Computed values

PBEsol gives ordered InAs₀.₅Sb₀.₅ [P3m1] (at a pressure of 1.5 GPa) (remark: without LO-TO splitting) a highest zone-center phonon frequency of 213 cm-1.

PBEsol predicts that D022 TaAl3 [I4/mmm] (on the lattice of TaGa3) has a resistivity times mean free path, ρλ (in the basal plane) of 53.08 10⁻¹⁶ Ω m² and a resistivity times mean free path, ρλ (along c) of 36.60 10⁻¹⁶ Ω m².

MACE-MPA-0 (machine-learned potential) gives NbMo₃ [Pm3̄n] a volume of 17 Å³/atom.

HSEsol gives AlSb [I4̄m2] a calculated band gap of 0.0 eV. In experiments on AlSb (phase not stated), the band gap is 1.6 eV (indirect, conduction minimum near X).

PET-OMat-S (machine-learned potential) gives zinc-blende CdS [F-43m] a volume of 26 Å³/atom. Experiment gives it a volume of 24.81 Å³/atom (diffraction).

PBE predicts that Cu₂S [Pn3̄m] has a volume of 20 Å³/atom. Measurements on Cu2S (P43212) find a volume of 15.02 Å³/atom (diffraction).

PBE gives rock-salt HfN [Fm-3m] (at 8 GPa) (remark: without LO-TO splitting) a highest zone-center phonon frequency of 517 cm-1.

B3LYP gives NaAuTe [P6₃/mmc] (+0.5% uniaxial deformation along [0001]) a calculated band gap of 0.6 eV.

LDA gives CuAu-type In₀.₅Ga₀.₅As a bulk modulus of 65 GPa.

r²SCAN predicts that RbSr₃AsSe₂ [P4/mmm] (ε_biax = -1% in the (001) plane) has a density of states within about 0.2 eV of the Fermi level of 0.184 states/eV per atom, an energy relative to the unstrained cell of 1.901 meV/atom and a mean in-plane stress, positive in tension of -0.773 GPa.

HSE06@PBE gives beta-Ge3N4 [P63/m] (started as P63/m) a calculated smallest direct gap of 3.601 eV.

PBEsol gives KBiHf2O6 [I-42m] a volume of 13 Å³/atom.